First-principles data

At the r²SCAN level, CaGe (Cmcm, no. 63) (ε_biax = -3% in the (001) plane) shows a volume of 23.5 Å³ per atom.
At the HSE06 level, Ra2LaMoO6 (Fm-3m) (-1.5% biaxial strain in the (001) plane) shows a volume of 15.9 Å³ per atom.
According to PBEsol+D3(BJ), MgSe (R3m, no. 160) (uniaxial [1-100] strain of +2%) has a volume of 26.1 Å³ per atom.
At the HSE06 level, KZnP (P-6m2, no. 187) shows a calculated smallest direct gap of 1.646 eV.
At the MACE-MPA-0 (machine-learned potential) level, TaP (I4_1md, no. 109) shows a volume of 15.5 Å³ per atom.
According to MACE-MPA-0+D3(BJ) (machine-learned potential), K2Li3I5 (C2/m, no. 12) has a bulk modulus of 16 GPa.
At the BEEF-vdW level, TlAsF6 (R-3, no. 148) (ε_biax = -1.5% in the (11-20) plane) shows an energy relative to the unstrained cell of 1.372 meV/atom and a mean in-plane stress, positive in tension of -0.465 GPa.
At the RS-DDH level, Na2Mg2SbBi (P4mm, no. 99) shows a calculated smallest direct gap of 1.089 eV.
According to r²SCAN, SrCa3Li2 (P4mm, no. 99) has a phonon-limited resistivity at 300 K of 11.6 μΩ cm.
Measurements on WO3 (phase not stated) find a band gap of 2.8 eV (indirect, approximate). At the HSE12s+SOC level, WO3 (Pnma) (remark: doubtful) shows a calculated band gap of 1.71 eV.
According to vdW-DF3-opt2, Al3N2Sb (P3m1, no. 156) has a volume of 15.6 Å³ per atom.
At the PBEsol level, NaCl2 (I4/mmm, no. 139) (remark: without LO-TO splitting) shows a highest zone-center phonon of 438 cm⁻¹.
At the r2SCAN+D3(BJ)-ATM level, CsK4CuO2Se (P4/mmm, no. 123) (uniaxial ε_[001] = +1.5%, ε_⊥ = 0) shows a lowest optical phonon at the zone centre (negative if imaginary) of 51.80 cm⁻¹, a mean electronic relative permittivity of 3.196 and a long-wavelength refractive index (mean over directions) of 1.788.
According to r²SCAN, Sn2Ge3S2Se3 (R3m, no. 160) has a lowest optical phonon at the zone centre (negative if imaginary) of 33.23 cm⁻¹.
As measured, unstrained WSe2 (2H, P63/mmc) has a band gap of 1.2 eV. According to MS-PBEl, 2H-WSe2 (uniaxial [11-20] strain of -3%) has a calculated band gap of 1.16 eV.
At the MACE-MPA-0 (machine-learned potential) level, BaLaPt4 (F-43m, no. 216) shows a volume of 21.1 Å³ per atom.
According to v2-sregTM, Sc3N2 (P-3m1, no. 164) (ε_biax = +0.5% in the (0001) plane) has a density of states within about 0.2 eV of the Fermi level of 0.322 states/eV per atom.
According to AM05, YCoAl2 (Cmcm, no. 63) (uniaxial [100] strain of +1.5%) has a calculated band gap of 0.00 eV.
At the r²SCAN level, Cd3SnS3Se (R3m, no. 160) shows a shear modulus (Hill average) of 31.98 GPa, a Young's modulus (Hill average) of 83.69 GPa, an elastic constant C11 of 115.4 GPa, an elastic constant C12 of 52.32 GPa, an elastic constant C13 of 52.81 GPa and an elastic constant C33 of 108.8 GPa.
According to PBEsol, In6WO12 (R-3, no. 148) (+3% (0001) biaxial strain, out-of-plane dimension fixed) has an energy relative to the unstrained cell of 22.66 meV/atom and a mean in-plane stress, positive in tension of 9.092 GPa.
According to PBEsol, HfZrSb (C2/c) has a calculated band gap of 0.00 eV.
According to vdW-DF3-opt2, B2NP (P-4m2, no. 115) has a lowest optical phonon at the zone centre (negative if imaginary) of 409.1 cm⁻¹.
At the HSE03 level, Zr3Mo (Immm, no. 71) shows a volume of 21.1 Å³ per atom.
At the r²SCAN level, La6P2Se3S (C2, no. 5) shows a density of states within about 0.4 eV of the Fermi level of 0.461 states/eV per atom.